1. trigonal Ge1 Si3 (No. 156), (10-10) in-plane biaxial strain of -2%: GGA-PBE ΔE vs. the undeformed cell 10.62 meV atom⁻¹, average in-plane stress (tensile positive) -4.112 GPa
2. 4H-Au (No. 194): rev-vdW-DF2 mean atomic volume 17.6 Å³/atom [observed: Au (Fm-3m): volume = 16.88 Å³/atom (293 K, diffraction)]
3. monoclinic Co7 Ge7 Pt1 Si1 (No. 8): GGA-PBEsol Co-site bond length averaged over the 10 nearest neighbours 2.554 Å
4. tetragonal Ca2 O6 Ti1 Zr1 (No. 123): GGA-PBEsol calculated smallest valence-to-conduction band gap at the same k-point 1.912 eV
5. tetragonal Cl6 K1 P1 Sn2 (No. 123): GGA-PBEsol calculated bandgap energy 0.00 eV
6. MgCuNiF6 (P-31c): PBE+U maximum local spin moment 1.840 μ_B
7. triclinic As2 Cs1 F12 Tl1 (No. 2), (001) in-plane biaxial strain of -3.6%: GGA-PBEsol ΔE vs. the undeformed cell 3.342 meV atom⁻¹, average in-plane stress (tensile positive) -0.976 GPa
8. trigonal Ba1 O3 Sr2 (No. 164), P-3m1 chemical order, 17% hetero-pairs: SevenNet-l3i5 (machine-learned potential) mean atomic volume 19.1 Å³/atom
9. monoclinic C3 Ge5 (No. 8): DFT-LDA calculated bandgap energy 0.00 eV
10. tetragonal In1 O6 Sn2 Ta1 (No. 123): GGA-PBE effective mass of electrons 0.26 m_0
11. alpha-MnS (No. 225), fixed MnSe cell: HSE maximum local spin moment 4.470 μ_B [observed: unstrained MnS (α, Fm-3m): ordered moment = 5 μB (for Mn, 4.2 K)]
12. tetragonal Co6 Fe1 Mn1 (No. 123), uniaxial [110] strain of -1.6%: DFT-LDA total magnetic moment per atom 0.55 μB/atom